When Fe4Al3 (I4/mmm) (uniaxial strain ∥ [001]: +3%) is calculated with GGA-PBEsol (remark: without LO-TO splitting), the highest Γ-point phonon frequency is 360 cm^-1.

In experiments on In0.8Ga0.2As (alloy, F-43m), the highest zone-centre phonon is 250 cm⁻¹ (far-infrared reflectivity). We ran GGA-PBEsol on In4GaAs5 (I-4) (remark: without LO-TO splitting) and found that its highest Γ-point phonon frequency is 240 cm^-1.

When Nb4S7Se (Cm) is calculated with r2SCAN+D3(BJ) (remark: without LO-TO splitting), the highest Γ-point phonon frequency is 394 cm^-1.

When AuAg2 (C2/m) is calculated with CHGNet 0.3.0 (machine-learned potential) (remark: without LO-TO splitting), the highest Γ-point phonon frequency is 119 cm^-1.

We ran GGA-PBEsol on WRh2Al (P4/mmm) (remark: without LO-TO splitting) and found that its highest Γ-point phonon frequency is 346 cm^-1.

We ran GGA-PBEsol on Cd3HgTe4 (R3m) (2 GPa) (remark: without LO-TO splitting) and found that its highest Γ-point phonon frequency is 165 cm^-1.

We ran PET-MAD-S 1.6 (machine-learned potential) on RbNaBe2P2 (P4mm) (remark: without LO-TO splitting) and found that its highest Γ-point phonon frequency is 561 cm^-1.

We ran r²SCAN on In4As3Sb (Pmm2) (remark: without LO-TO splitting) and found that its highest Γ-point phonon frequency is 217 cm^-1.

When HgGa2Se2 (R-3m) is calculated with GGA-PBEsol (remark: doubtful: it relaxed to a cell whose proportions differ from the given one's by over 8%; without LO-TO splitting), the highest Γ-point phonon frequency is 305 cm^-1.

When Ni5AuSn6 (R-3) (12 GPa) is calculated with PET-OMat-S (machine-learned potential) (remark: without LO-TO splitting), the highest Γ-point phonon frequency is 295 cm^-1.

We ran GGA-PBEsol on V5Pd (Cmmm) (at the lattice parameters of Nb5Pd) (remark: without LO-TO splitting) and found that its highest Γ-point phonon frequency is 199 cm^-1.

We ran HSE on antiperovskite Gd3AlC (biaxially strained by -2.4% in the (001) plane) (remark: without LO-TO splitting) and found that its highest Γ-point phonon frequency is 298 cm^-1.